Simulation summary

Within rSCAN, Sn₂Si₃C₃ (Pm) (+1% biaxial strain in the (100) plane, other dimensions held) is found to have a density of states within about 0.2 eV of the Fermi level of 0.175 states/eV per atom.
TbSCl (P4/nmm) was studied in PBEsol+U, where its net magnetic moment equals 1.98 μB per atom.
Ag₂MgHgF₆ (R3̄) was studied in r2SCAN+SOC, where its formation energy equals -2.06 eV per atom.
Within hybrid DFT (HSE06), tetragonal tungstic oxide (P4/ncc) (-1.5% uniaxial strain along [110]) is found to have a lowest optical phonon at the zone centre (negative if imaginary) of -146.2 cm⁻¹.
Within DFT (LDA), CuAgHgSnSe₂Te₂ (C2) is found to have a density of states within about 0.4 eV of the Fermi level of 0.192 states/eV per atom.
Within DFT (PBEsol), LuAgOS (Cmme) is found to have a volume of 16.6 Å³ per atom.
Within MACE-MPA-0 (machine-learned potential), La₄Ni₄As₂SbP (Imm2) is found to have a bulk modulus of 89 GPa.
Within hybrid DFT (HSE06), W₃Fe (Cmmm) is found to have a volume of 15.1 Å³ per atom.
Within DFT (r2SCAN), MgHg₂Te₃ (Imm2) is found to have a formation energy of -0.47 eV per atom.
In₄Se₃ (tetraindium triselenide) (R3̄m) was studied in PET-MAD-S 1.6 (machine-learned potential), where its shear modulus (Hill average) equals 18.42 GPa, its Young's modulus (Hill average) equals 48.41 GPa, its elastic constant C11 equals 69.50 GPa, its elastic constant C12 equals 28.81 GPa, its elastic constant C13 equals 33.13 GPa and its elastic constant C33 equals 61.46 GPa. In experiments on In4Se3 (Pnnm), the Young's modulus is 47 GPa (ultrasonic pulse-echo).
Within rVV10, ScGe₂InSe₅ (P3m1) is found to have a density of states within about 0.2 eV of the Fermi level of 0.354 states/eV per atom, a shear modulus (Hill average) of 15.47 GPa, a Young's modulus (Hill average) of 40.57 GPa, an elastic constant C11 of 77.47 GPa, an elastic constant C12 of 32.18 GPa and an elastic constant C13 of 20.49 GPa.
Within AM05, CsRbHgO2 (I4mm) is found to have a formation energy of -1.12 eV per atom.
YAlO₃ (yttrium orthoaluminate) (P3m1) (-2% biaxial strain in the (0001) plane) was studied in DFT (r2SCAN), where its lattice constant a equals 3.240 Å, its lattice constant c equals 6.617 Å, its density equals 4.524 g/cm³, its mean distance to the nearest neighbour equals 1.937 Å, its shortest distance from Al to its first shell of neighbours equals 1.757 Å and its longest distance from Al to its first shell of neighbours equals 1.892 Å. In experiments on YAlO3 (orthorhombic, Pnma), the density is 5.35 g/cm³ (single crystal, undoped).
Ca₄BiTeSBr (I4̄m2) was studied in DFT (r2SCAN) (remark: doubtful), where its mean electron effective mass equals 0.40 electron masses.
BaO₂ (barium peroxide) (Cmcm) (-3.6% uniaxial strain along [010], other dimensions held) was studied in DFT (PBEsol) (remark: without LO-TO splitting), where its highest zone-center phonon frequency equals 906 cm⁻¹. In experiments on unstrained BaO2 (I4/mmm), the highest zone-centre phonon is 843 cm⁻¹ (powder, Raman).
ScNbS₄ (P2/c) was studied in optB88-vdW, where its mean electron effective mass equals 1.00 electron masses.
ZrVAs (I4/mmm) was studied in hybrid DFT (HSE06), where its density of states within about 0.2 eV of the Fermi level equals 0.398 states/eV per atom.
Zn₃Mg₃Se₅Te (P3m1) was studied in GW (G0W0@r2SCAN), where its calculated smallest direct gap equals 2.133 eV.
RuRh₂Pt (I4̄m2) (+1% uniaxial strain along [001]) was studied in PET-OMat-S (machine-learned potential), where its lowest optical phonon at the zone centre (negative if imaginary) equals 143.4 cm⁻¹.
Within DFT (r2SCAN), Ba₂CoIr₃Cu₂ (Pm) is found to have a net magnetic moment of 0.32 μB per atom.
BaZnO2 (Cmcm) (at 15 GPa) was studied in MS-PBEl, where its calculated smallest direct gap equals 2.944 eV.
Within DFT (PBEsol), ordered Mo₁.₅W₁.₅Pt (R32) is found to have a volume of 15.4 Å³ per atom.
Within optB88-vdW, ordered Al₀.₅In₀.₅S (R3̄m) is found to have a calculated band gap of 0.00 eV.
Within hybrid DFT (HSE06), KRbAuBr₃F (Pm) is found to have a formation energy of -1.38 eV per atom.